DFT-PBEsol gives the (1 0 0) BaScAu surface in P4/nmm (7.2 Å slab) a work function of 2.67 eV.
DFT (LDA) gives neutral In on the Se site (site 5 of 6) in ordered In0.625Ga0.375Te0.25Se0.75 in P3m1 (vs. pure elements, 48 atoms/cell) (remark: doubtful: it includes the strain energy of another functional's geometry) a defect formation energy of 2.15 eV.
r2SCAN+rVV10 predicts that the (110) surface of MgRuIn2 in Cmcm (9.7 Å film) has a density of states within about 0.2 eV of the Fermi level of 0.610 states/eV per atom.
BLYP+D3(BJ) predicts that a Hg atom occupying an Ag lattice site in K2AuAgO4 in Pm (1 of 4 replaced) (remark: doubtful: a missing or small moment may come from starting with too little spin, or none) has a net spin moment of the cell of 0.000 μB and a largest spin moment on one atom of 0.000 μB.
HSEsol gives a Hg atom occupying a Zn lattice site in ordered Mg0.25Cd0.25Zn0.5Te in Amm2 (1 of 8 replaced) a calculated widest gap near the Fermi level of 1.762 eV and a calculated gap between filled and empty levels of 1.762 eV.
HSE06@PBE gives the (0001) corundum-type Ga2O3 surface (9.0 Å slab) a calculated band gap of 4.53 eV. In the lab, bulk Ga2O3 (α, corundum, R-3c) shows a band gap of 5.1 eV.
PBE0-1/3 gives a Te atom occupying a Sn lattice site in Sn2TiO4 in P42/mbc (1 of 8 replaced) a calculated widest gap near the Fermi level of 2.051 eV and a calculated gap between filled and empty levels of 2.051 eV. As measured, undoped Sn2TiO4 (P42/mbc) has a band gap of 1.5 eV (powder, surface photovoltage spectroscopy).
DFT-r2SCAN gives the (001) surface of Cs2MoO2S2 in C2/c (13.1 Å film) an electron affinity of 3.07 eV.
r2SCAN+D3(BJ) gives S substituting for Se (site 7 of 7) in Pt3ZrTeSe7 in P3m1 (1 in 21) a substitution energy of -0.05 eV.
DFT-PBEsol gives a neutral Al vacancy in γ-TiAl in P4/mmm (32-atom cell) a density of states within about 0.4 eV of the Fermi level of 0.925 states/eV per atom.
SevenNet-0+D3(BJ) (machine-learned potential) gives a neutral N monovacancy (next to 1 Al and 3 Ga) in ordered In0.125Ga0.75Al0.125N in F-43m (vs. pure elements, 32 atoms/cell) a defect formation energy of 4.74 eV.
optB88-vdW gives the (10-10) Sc3Pd2In3 surface in P-62m (6.4 Å slab) a density of states within about 0.2 eV of the Fermi level of 0.932 states/eV per atom.